DFT results

trigonal Nb2Ti3Cu4 [P-3m1, No. 164] (keeping the Nb2Ti3Mo4 lattice) was studied in TASK, where its density of states within about 0.2 eV of the Fermi energy equals 1.261 states/eV per atom. Sc3HfN4 [Cmmm] (-3% uniaxial strain along [001]) was studied in r2SCAN, where its density of states within about 0.2 eV of the Fermi energy equals 0.136 states/eV per atom, its ΔE vs. the undeformed cell equals 14.77 meV/atom and its uniaxial normal stress (compression negative) equals -13.93 GPa. Within LDA, SrPd2SnP [I4mm] is found to have a density of states within about 0.2 eV of the Fermi energy of 0.465 states/eV per atom. Experiment gives unstrained Mn2AlB2 (Cmmm) an ordered moment of 0.71 μB (for Mn, 1.6 K, neutron powder diffraction). Within PBEsol, manganese aluminum boride MAB phase [Cmmm, No. 65] (under uniaxial strain of +1% in the [001] direction) is found to have a density of states within about 0.2 eV of the Fermi energy of 0.547 states/eV per atom, a spin polarization near EF of 31.93 %, a largest atomic spin magnetic moment of 0.396 μB, a ΔE vs. the undeformed cell of 1.171 meV/atom and a uniaxial normal stress (compression negative) of 4.093 GPa. Within LDA, purple plague (AuAl2) [Fm-3m, No. 225] (+2% (111) biaxial strain) is found to have a density of states within about 0.2 eV of the Fermi energy of 0.308 states/eV per atom, an average Fermi velocity of 10.49 10⁵ m/s, a ΔE vs. the undeformed cell of 8.086 meV/atom and a ⟨σ∥⟩ (tension positive) of 3.929 GPa. tetragonal Ru3Co3Ni [I4mm, No. 107] (-1.5% (001) biaxial strain) was studied in r2SCAN, where its density of states within about 0.2 eV of the Fermi energy equals 1.008 states/eV per atom, its spin polarization near EF equals -13.27 % and its largest atomic spin magnetic moment equals 2.045 μB. orthorhombic Ba4Zn3Al [Pmm2, No. 25] was studied in WC, where its density of states within about 0.2 eV of the Fermi energy equals 0.698 states/eV per atom. Within PBEsol, orthorhombic Au2Ag6Bi [Immm, No. 71] (remark: doubtful) is found to have a density of states within about 0.2 eV of the Fermi energy of 0.251 states/eV per atom. hexagonal ZrAgAl [P-62m, No. 189] was studied in HSE06, where its density of states within about 0.2 eV of the Fermi energy equals 0.244 states/eV per atom, its modulus of rigidity (Hill average) equals 62.19 GPa, its Hill Young's modulus EH equals 158.9 GPa, its C11 equals 193.0 GPa, its C12 equals 77.04 GPa and its C13 equals 88.90 GPa. orthorhombic Y3AgPd2Si2Ge [Amm2, No. 38] (+3% strain along [100], no Poisson relaxation) was studied in r2SCAN, where its density of states within about 0.2 eV of the Fermi energy equals 0.542 states/eV per atom, its ΔE vs. the undeformed cell equals 8.578 meV/atom and its uniaxial normal stress (compression negative) equals 4.641 GPa. Within PBEsol, orthorhombic ordered Hf0.5Ti0.5Si2 [F222, No. 22] (+2.4% (001) biaxial strain) is found to have a density of states within about 0.2 eV of the Fermi energy of 0.353 states/eV per atom and a ⟨σ∥⟩ (tension positive) of 6.886 GPa. Within PBEsol, tetragonal BaIr2BAs [I4mm, No. 107] (shear strain of +1.8% between the [110] and [001] directions) is found to have a density of states within about 0.2 eV of the Fermi energy of 0.275 states/eV per atom, a ΔE vs. the undeformed cell of 0.822 meV/atom and a shear stress component of 0.776 GPa. TaCu8 [I4/mmm] was studied in PBEsol, where its density of states within about 0.2 eV of the Fermi energy equals 0.585 states/eV per atom. Within MS-B86bl, rhombohedral Au2Ag3 [R-3m, No. 166] is found to have a density of states within about 0.2 eV of the Fermi energy of 0.270 states/eV per atom. Within SCAN+rVV10, hexagonal UFe3B2 [P6/mmm, No. 191] (+4.5% (0001) biaxial strain, out-of-plane dimension fixed) is found to have a density of states within about 0.2 eV of the Fermi energy of 0.754 states/eV per atom, a ΔE vs. the undeformed cell of 80.90 meV/atom and a ⟨σ∥⟩ (tension positive) of 25.60 GPa. Within r2SCAN+SOC, rhombohedral CrRh [R-3m, No. 166] (remark: not the ground state; doubtful) is found to have a density of states within about 0.2 eV of the Fermi energy of 1.127 states/eV per atom and a total energy with respect to the Pmma structure of 138.4 meV/atom. Within r2SCAN, trigonal Co5Ge [P-3m1, No. 164] (at p = 10 GPa) is found to have a density of states within about 0.2 eV of the Fermi energy of 0.910 states/eV per atom, a spin polarization near EF of -67.07 % and a largest atomic spin magnetic moment of 2.035 μB. Within PBEsol, NiCu6 [R-3m] is found to have a density of states within about 0.2 eV of the Fermi energy of 0.375 states/eV per atom. tetragonal TiNi5Cu2 [I4/mmm, No. 139] was studied in GAM (remark: doubtful: the average over energy may be far from the value at the Fermi level itself, and can even change the other way), where its density of states within about 0.2 eV of the Fermi energy equals 0.656 states/eV per atom. Within TASK, cubic TiRhAuSn [F-43m, No. 216] (keeping the TiRhCuSn lattice) is found to have a density of states within about 0.2 eV of the Fermi energy of 0.594 states/eV per atom and an average Fermi velocity of 3.917 10⁵ m/s. monoclinic HfMnAu6 [C2/m, No. 12] (under uniaxial strain of +1.2% in the [010] direction) was studied in PBEsol, where its density of states within about 0.2 eV of the Fermi energy equals 0.411 states/eV per atom, its spin polarization near EF equals -13.22 %, its largest atomic spin magnetic moment equals 4.113 μB, its ΔE vs. the undeformed cell equals 0.574 meV/atom and its uniaxial normal stress (compression negative) equals 0.878 GPa. Within r2SCAN+D3(BJ), tetragonal CdPt5Pd2 [I4/mmm, No. 139] (shear strain of +3.6% between the [001] and [100] directions) is found to have a density of states within about 0.2 eV of the Fermi energy of 1.067 states/eV per atom and a shear stress component of 3.050 GPa. cubic ordered Hf0.5Zr0.5Mn2 [F-43m, No. 216] (↑↑↓↓) was studied in PBEsol, where its density of states within about 0.2 eV of the Fermi energy equals 1.712 states/eV per atom and its E − E(FM start) equals 23.06 meV per Mn atom. rhombohedral In4GaP4Bi [R3m, No. 160] was studied in r2SCAN, where its density of states within about 0.2 eV of the Fermi energy equals 0.096 states/eV per atom.